Simulation summary

With GGA-PBE, we obtain for a two-dimensional structure of copper iodide CuI (+3% in-plane uniaxial strain perpendicular to the shortest lattice vector) an E$_{vac}$ − E$_{VBM}$ of 4.78 eV. With MACE-MPA-0 (machine-learned potential), we obtain for TiMo3N4 in P-6m2 (+1.6% uniaxial strain along [11-20], other dimensions held) a strain energy per atom of 4.522 meV per atom and a tension-positive uniaxial stress of 8.973 GPa. With GFN1-xTB (tight binding), we obtain for trigonal ordered Si$_{0.5}$Ge$_{0.5}$ in P$\bar{3}$m1 an average volume per atom of 23.1 A^3/atom. With GGA-PBE, we obtain for monoclinic Rh-Co compound RhCo in Pm a net spin moment of 1.05 Bohr magnetons per atom. With r2SCAN+D3(BJ), we obtain for a two-dimensional structure of Zn$_{2}$PBr (uniaxial strain of -1.5% parallel to the shortest primitive vector) a computed electronic band gap of 0.58 eV. Measurements on SrO (Fm-3m) at ambient pressure find a band gap of 5.8 eV. With B3LYP, we obtain for rock-salt SrO in Fm-3m (at 5 GPa) a computed electronic band gap of 5.28 eV. Calculations on orthorhombic zirconium vanadium nitride ZrV$_{3}$N$_{4}$ in Cmmm with PET-OMat-S (machine-learned potential) (remark: not the ground state) yield a bulk modulus K of 266 GPa. When unstrained SiO2 (C2221) is measured, the volume is 15.08 Å³/atom (diffraction). Calculations on orthorhombic tridymite (SiO$_{2}$) in C222$_{1}$ (+1.2% (001) biaxial strain) with PBE+D3(BJ) yield an average volume per atom of 13.6 A^3/atom. Calculations on monoclinic yttrium scandium indium nitride YSc$_{2}$InN$_{4}$ in P2/m (+1.2% (001) biaxial strain) with r²SCAN yield an orientationally averaged effective hole mass (harmonic average) of 0.423 m_0, a strain energy per atom of 4.535 meV per atom and an average in-plane normal stress (+ tensile, − compressive) of 5.021 GPa. With HSE06@PBE, we obtain for Na2Te in Fm-3m (+1.6% uniaxial strain along [111]) a computed E$_{g}$ (direct) of 2.672 eV. In experiments on Te (P3121), the volume is 34.00 Å³/atom (diffraction). Calculations on t-Te with PET-MAD-S 1.6+D3(BJ) (machine-learned potential) yield an average volume per atom of 34.9 A^3/atom. With GGA-PBE, we obtain for tetragonal copper oxide CuO in P4$_{2}$/mmc (under an applied pressure of 2 GPa) an electronic DOS in a window of about ±0.2 eV centered on the Fermi energy of 0.554 states/eV per atom and an average electron speed at the Fermi level of 2.987 10⁵ m/s. With CHGNet 0.3.0 (machine-learned potential), we obtain for orthorhombic barium scandium niobium oxide Ba$_{2}$ScNbO$_{6}$ in Pmm2 (+2.4% (010) biaxial strain, out-of-plane dimension fixed) a strain energy per atom of 12.81 meV per atom and an average in-plane normal stress (+ tensile, − compressive) of 5.622 GPa. With GGA-PBEsol, we obtain for Mg6LuSc in P-6m2 an average volume per atom of 23.1 A^3/atom. Calculations on cubic perovskite CaMoO$_{3}$ in Pm$\bar{3}$m (at the lattice parameters of SrMoO$_{3}$) with DFT-LDA yield a computed electronic band gap of 0.00 eV. Calculations on cubic Ni-Cu compound NiCu in Pm$\bar{3}$m with LAK yield a net spin moment of 0.18 Bohr magnetons per atom. With PET-OMat-S (machine-learned potential), we obtain for rhombohedral ordered TiAl$_{0.5}$Ga$_{0.5}$O$_{3}$ in R3 (+1.5% (0001) biaxial strain) a strain energy per atom of 5.344 meV per atom and an average in-plane normal stress (+ tensile, − compressive) of 5.801 GPa. Calculations on hexagonal Fe-Co-Pt compound FeCo$_{2}$Pt in P$\bar{6}$m2 with LAK yield a net spin moment of 1.71 Bohr magnetons per atom. With GGA-PBE, we obtain for monoclinic ordered HfGe$_{0.5}$Si$_{0.5}$O$_{4}$ in C2/m an average volume per atom of 10.8 A^3/atom. With PET-MAD-S 1.6 (machine-learned potential), we obtain for rhombohedral ordered Ga$_{0.5}$Al$_{0.5}$N in R3m (+3% (11$\bar{2}$0) biaxial strain, out-of-plane dimension fixed) (remark: without LO-TO splitting) an ω$_{max}$(Γ) of 667 cm^-1. With GGA-PBEsol, we obtain for cubic double perovskite Sr$_{2}$GaSbO$_{6}$ (+2% (110) biaxial strain) a strain energy per atom of 8.954 meV per atom and an average in-plane normal stress (+ tensile, − compressive) of 6.035 GPa. Calculations on CoNi2Al in R3m with GGA-PBE yield a formation energy of -0.10 eV/atom. With MACE-MPA-0 (machine-learned potential), we obtain for rhombohedral indium aluminum oxide InAlO$_{3}$ in R32 a G$_{VRH}$ of 86.37 GPa, an aggregate Young's modulus Y (VRH) of 224.4 GPa, an elastic constant C$_{11}$ of 331.6 GPa, an elastic constant C$_{12}$ of 156.4 GPa, an elastic constant C$_{13}$ of 109.4 GPa and an elastic constant C$_{33}$ of 277.4 GPa. As measured, CoSi2 (Fm-3m) has a volume of 12.87 Å³/atom (diffraction). With r²SCAN, we obtain for fluorite-type CoSi$_{2}$ in Fm$\bar{3}$m an average volume per atom of 12.6 A^3/atom.